First-principles data

Compound	Symmetry	Case	Functional	Remark	Result	experiment
PtSe₂ (platinum selenide)	-	freestanding sheet, bilayer, parallel stacking, Se over Pt	PBE+D3(BJ)	-	unit-cell edge length a 3.705 angstrom; average nearest-neighbour interatomic distance 2.516 angstrom; height difference Δz between the highest and lowest atoms 8.235 angstrom; interlayer separation d (center to center) 5.579 angstrom	-
Hf2ZrCBN	Pm	1 + 1 superlattice	PET-OMat-S (machine-learned potential)	-	G_VRH 152.7 GPa; Hill Young's modulus E_H 367.2 GPa	-
InGaS₂ (indium gallium sulfide)	-	freestanding sheet, bilayer, parallel stacking, S over Ga	DFT (PBE)	-	calculated bandgap energy 1.38 eV	-
CuAu-ordered AlGaN2	P-4m2	1 + 1 superlattice	PBEsol0	-	calculated bandgap energy 4.79 eV	-
ZrAsBr	-	freestanding sheet, bilayer, parallel stacking, As over Br	PBE+D3(BJ)	-	bilayer binding energy 0.260 J m-2	-
Mg2LiAu	Fm-3m	1 + 1 superlattice	PBE+D4	-	density of electronic states g(E) within roughly 0.4 eV on either side of the Fermi level 0.324 states/eV per atom	-
orthorhombic HfZrTi₂Ge₄ (hafnium zirconium titanium germanide)	Pmm2, no. 25	1/1 superlattice	DFT (PBEsol)	-	volume per atom 17.0 Å³ per atom	-
PbSe	-	sheet, two layers, parallel, Pb over Se	rVV10	-	calculated minimum vertical band gap 0.643 eV	-
GeSiO4	P21	-	DFT (PBEsol)	-	enthalpy of formation -2.25 eV/atom	-
AgInS2	P-4m2	-	DFT (PBEsol)	-	volume per atom 23.8 Å³ per atom	AgInS2 (R-3m): volume 19.76 Å³/atom (diffraction)
MgZnSe2	Pmc21	3 + 3 superlattice	DFT (PBEsol)	-	volume per atom 24.2 Å³ per atom	-
TiTaWVC2	Pm	2 + 2 superlattice	DFT (r2SCAN)	-	volumetric mass density 10.81 g/cc; average nearest-neighbour interatomic distance 2.097 angstrom; unit-cell edge length a 5.207 angstrom; unit-cell parameter b 3.027 angstrom; cell parameter along the c axis 9.508 angstrom; cell angle beta (conventional cell) 90.47 degrees	-
MoN	P63/mmc	-	BLYP	-	density of electronic states g(E) within roughly 0.4 eV on either side of the Fermi level 0.404 states/eV per atom	-
orthorhombic FeCoB₂ (iron cobalt boride)	Pmma, no. 51	1/1 superlattice	PET-OMat-S (machine-learned potential)	-	K_0 274 GPa	-
WS₂ (tungsten sulfide)	-	freestanding sheet, double layer, interlayer rotation 180°, S–S eclipsed across the interface	r2SCAN+rVV10	-	bilayer binding energy 0.218 J m-2	-
CdCl₂ (cadmium chloride)	-	freestanding sheet, 2L, θ = 0°, Cl aligned over a deeper Cl atom	DFT (LDA)	-	calculated minimum vertical band gap 3.469 eV	-
GeBiSbSe4	-	sheet	rev-vdW-DF2	doubtful	ionisation energy 5.14 eV	-
Ba4BiSb	P4/mmm	2 + 2 superlattice	PET-OMAD-S (machine-learned potential)	-	G_VRH 13.92 GPa; Hill Young's modulus E_H 34.77 GPa; ν (Hill average) 0.249; speed of sound (longitudinal, polycrystalline) 2.685 km s⁻¹; polycrystalline transverse sound velocity 1.553 km s⁻¹; θ_D from the mean sound velocity 147.4 K	-
orthorhombic Ga₂SbAs	Pmn2₁, no. 31	2/2 superlattice	DFT (PBEsol)	-	volumetric mass density 5.468 g/cc; average nearest-neighbour interatomic distance 2.496 angstrom; unit-cell edge length a 4.165 angstrom; unit-cell parameter b 8.354 angstrom; cell parameter along the c axis 5.867 angstrom; average distance from Sb to its 4 nearest neighbors 2.628 angstrom	-
YInCl2	-	sheet	rSCAN	doubtful	E_vac − E_F 4.66 eV	-
monoclinic PtPdSe₄ (platinum palladium selenide)	P2/m, no. 10	-	AM05	-	volume per atom 20.5 Å³ per atom	-
ZrNbCN	Pmm2	4 + 4 superlattice	DFT (PBE)	-	volumetric mass density 7.404 g/cc; average nearest-neighbour interatomic distance 2.256 angstrom; unit-cell edge length a 3.219 angstrom; unit-cell parameter b 4.536 angstrom; cell parameter along the c axis 12.91 angstrom; average distance from N to its 6 nearest neighbors 2.278 angstrom	-
monoclinic ScGaN₂ (scandium gallium nitride)	C2/m, no. 12	-	DFT (PBEsol)	-	enthalpy of formation -1.09 eV/atom	-
trigonal Sn₂S₂TeSe	P3m1, no. 156	1/1 superlattice	PBE+D3(BJ)	-	K_0 32 GPa	-
trigonal Ni-Cu-Al compound NiCuAl	P3m1, no. 156	-	PET-OMat-S (machine-learned potential)	-	volume per atom 12.4 Å³ per atom	-
monoclinic InGaAl₂N₄ (indium gallium aluminum nitride)	Pm, no. 6	2/2 superlattice	DFT (PBE)	-	average distance from Ga to its 4 nearest neighbors 2.001 angstrom; average distance from In to its 4 nearest neighbors 2.125 angstrom	-
CaAlIn	Imma	1 + 1 superlattice	WC	-	density of electronic states g(E) within roughly 0.4 eV on either side of the Fermi level 0.489 states/eV per atom	-
InGaSTe	-	freestanding sheet, 180°-twisted bilayer with S in the hollow position	r2SCAN+D3(BJ)-ATM	doubtful	electron affinity χ 3.51 eV	-
HfSTe	-	freestanding sheet, 180°-twisted bilayer, Te-on-Hf stacking	PBE+D3(BJ)	doubtful	E_vac − E_F 4.83 eV	-
Hf2GeSiO8	I-4	-	DFT (r2SCAN)	doubtful	orientationally averaged effective hole mass (harmonic average) 1.494 m_e	-
hexagonal VMoN₂ (vanadium molybdenum nitride)	P-6m2, no. 187	-	DFT (PBEsol)	-	enthalpy of formation -1.00 eV/atom	-
orthorhombic Pb₄SSe₃	Pmm2, no. 25	-	DFT (LDA)	-	calculated bandgap energy 0.21 eV	-